Computed values

DFT-r2SCAN run on antifluorite Rb2Se (Fm-3m) finished: volume = 43.5 Å³/atom; vs lab value: volume = 42.97 Å³/atom (diffraction)
PBE+D3(BJ) run on Br1 In2 Sb1 (P-6m2) finished: volume = 40.8 Å³/atom